Simulation summary

AlAsO4 (P3121) | DFT (PBE) | cell parameter a 5.137 Å | c-axis length 11.48 Å | calculated density 3.150 g/cm³ | ⟨dNN⟩ 1.724 Å; vs measured: a = 5.06 Å, density 3.32 g/cm³ (alarsite)
CdZnW2O8 (P2), -1.5% biaxial strain in the (010) plane | DFT (PBEsol) | cell parameter a 4.765 Å | b-axis lattice constant 5.953 Å | c-axis length 4.929 Å | calculated density 7.998 g/cm³ | ⟨dNN⟩ 1.889 Å | minimum first-shell distance around Zn 2.034 Å
PbSiGe2 (P3m1), -1% (11-20) biaxial strain | DFT (PBEsol) | cell parameter a 4.135 Å | c-axis length 13.73 Å | calculated density 6.156 g/cm³ | ⟨dNN⟩ 2.489 Å | minimum first-shell distance around Pb 2.605 Å | maximum distance from Pb to its first-shell neighbors 2.711 Å
ZnMgGeSb2 (P-6m2), at 1 GPa | r2SCAN meta-GGA | cell parameter a 4.217 Å | c-axis length 16.75 Å | calculated density 5.224 g/cm³ | ⟨dNN⟩ 2.642 Å | minimum first-shell distance around Zn 2.465 Å | maximum distance from Zn to its first-shell neighbors 2.628 Å
PtCoTi2Zr2 (C2/m), -1% (100) biaxial strain | DFT (PBEsol) | cell parameter a 8.698 Å | b-axis lattice constant 5.248 Å | c-axis length 5.220 Å | calculated density 9.003 g/cm³ | ⟨dNN⟩ 2.679 Å | minimum first-shell distance around Co 2.540 Å
Nb2CaSrO6 (P4/mmm) | DFT (PBEsol) | cell parameter a 4.003 Å | c-axis length 7.984 Å | calculated density 5.315 g/cm³ | ⟨dNN⟩ 2.159 Å
AgAl4 (P-6m2), -1% biaxial strain in the (11-20) plane | DFT (PBEsol) | cell parameter a 2.871 Å | c-axis length 22.46 Å | calculated density 4.425 g/cm³ | ⟨dNN⟩ 2.784 Å | minimum first-shell distance around Ag 2.755 Å | maximum distance from Ag to its first-shell neighbors 2.914 Å
Cd2PI (P3m1), -2.4% (0001) biaxial strain | rev-vdW-DF2 | cell parameter a 4.287 Å | c-axis length 7.738 Å | calculated density 5.159 g/cm³ | ⟨dNN⟩ 2.599 Å | minimum first-shell distance around P 2.459 Å | maximum distance from P to its first-shell neighbors 2.485 Å
MoTiN2 (P-6m2), +0.8% (0001) biaxial strain | DFT (PBE) | cell parameter a 2.889 Å | c-axis length 5.562 Å | calculated density 7.096 g/cm³ | ⟨dNN⟩ 2.162 Å | minimum first-shell distance around Mo 2.152 Å | maximum distance from Mo to its first-shell neighbors 2.152 Å
Ni2YLaO6 (P4/mmm) | DFT (PBE) | cell parameter a 3.790 Å | c-axis length 7.577 Å | calculated density 6.730 g/cm³ | ⟨dNN⟩ 2.042 Å
beta-molybdenum monoboride, at 2.5 GPa | r2SCAN meta-GGA | cell parameter a 3.141 Å | b-axis lattice constant 8.484 Å | c-axis length 3.078 Å | calculated density 8.646 g/cm³ | ⟨dNN⟩ 2.078 Å | minimum first-shell distance around B 1.842 Å; vs measured: MoB (Cmcm): a = 3.142, b = 8.496, c = 3.072 Å (on the paper's own axes); MoB (β, orthorhombic, Cmcm) at ambient pressure: density 8.5 g/cm³
Ni2Ag3Cu2Ga (Pmmm), -3% biaxial strain in the (001) plane | DFT (PBE) | cell parameter a 3.705 Å | b-axis lattice constant 3.927 Å | c-axis length 7.645 Å | calculated density 9.520 g/cm³ | ⟨dNN⟩ 2.631 Å | minimum first-shell distance around Cu 2.648 Å
manganous sulfide (P6_3/mmc) | DFT (PBE) | cell parameter a 3.545 Å | c-axis length 5.931 Å | calculated density 4.478 g/cm³ | ⟨dNN⟩ 2.527 Å | minimum first-shell distance around Mn 2.527 Å | maximum distance from Mn to its first-shell neighbors 2.527 Å; vs measured: MnS (Fm-3m): density 4 g/cm³
FeB-type NiY | DFT (PBEsol) | cell parameter a 7.044 Å | b-axis lattice constant 4.068 Å | c-axis length 5.393 Å | calculated density 6.343 g/cm³ | ⟨dNN⟩ 2.655 Å | shortest Ni–X distance (X any atom) 2.478 Å; vs measured: a = 7.12 Å (single crystal, single-crystal rotation and Weissenberg X-ray photographs, on the paper's own axes)
Ni2FeCs3F9 (P6_3/mmc) | PBE+U | cell parameter a 6.189 Å | c-axis length 14.74 Å
Ti3VAl2C2 (P3m1), -1% biaxial strain in the (0001) plane | r2SCAN meta-GGA | cell parameter a 2.978 Å | c-axis length 13.66 Å | calculated density 4.314 g/cm³ | ⟨dNN⟩ 2.253 Å | minimum first-shell distance around Al 2.746 Å | maximum distance from Al to its first-shell neighbors 2.978 Å
GaInBi2O6 (P-6m2), at 1.5 GPa | DFT (PBEsol) | cell parameter a 3.662 Å | c-axis length 12.23 Å | calculated density 8.162 g/cm³ | ⟨dNN⟩ 2.085 Å | minimum first-shell distance around O 1.851 Å | maximum distance from O to its first-shell neighbors 2.379 Å
In3AsSb2 (Imm2), at 4 GPa | DFT (PBEsol) | cell parameter a 4.408 Å | b-axis lattice constant 13.22 Å | c-axis length 6.209 Å | calculated density 6.085 g/cm³ | ⟨dNN⟩ 2.639 Å | minimum first-shell distance around As 2.579 Å
MnInO3 (P6_3/mmc), -2.4% (0001) biaxial strain | DFT (PBEsol) (remark: not the ground state) | cell parameter a 3.285 Å | c-axis length 12.00 Å | calculated density 6.447 g/cm³ | ⟨dNN⟩ 1.969 Å | minimum first-shell distance around O 1.897 Å | maximum distance from O to its first-shell neighbors 1.938 Å
Ge2InGaTe5 (P3m1) | rev-vdW-DF2 | cell parameter a 4.201 Å | c-axis length 16.63 Å | calculated density 6.323 g/cm³ | ⟨dNN⟩ 2.889 Å | minimum first-shell distance around Ge 2.908 Å | maximum distance from Ge to its first-shell neighbors 3.025 Å
CuCo2Ru (C2/m), +1.2% [010] uniaxial strain | DFT (PBEsol) (remark: not the ground state) | cell parameter a 8.329 Å | b-axis lattice constant 2.560 Å | c-axis length 4.359 Å | calculated density 10.26 g/cm³ | ⟨dNN⟩ 2.501 Å | minimum first-shell distance around Ru 2.504 Å
rock-salt CaSe (Fm-3m), -1.2% uniaxial strain along [111] | DFT (PBEsol) | cell parameter a 5.866 Å | calculated density 3.919 g/cm³ | ⟨dNN⟩ 2.933 Å | minimum first-shell distance around Ca 2.933 Å | maximum distance from Ca to its first-shell neighbors 2.933 Å | average Poisson strain 0.341 %; vs measured: unstrained CaSe (B1, Fm-3m): a = 5.932 Å; unstrained CaSe (cubic, Fm-3m): density 3.8 g/cm³ (298 K)
Pb2ScPS6 (Fm-3m) | DFT (PBEsol) | cell parameter a 9.357 Å | calculated density 5.535 g/cm³ | ⟨dNN⟩ 2.462 Å | minimum first-shell distance around Sc 2.458 Å | maximum distance from Sc to its first-shell neighbors 2.458 Å
AlPO4 (P3121), at 15 GPa | DFT (PBEsol) | cell parameter a 4.448 Å | c-axis length 10.49 Å | calculated density 3.382 g/cm³ | ⟨dNN⟩ 1.562 Å; vs measured: AlPO4 (berlinite, P3121) at ambient pressure: density 2.62 g/cm³ (calculated from X-ray cell)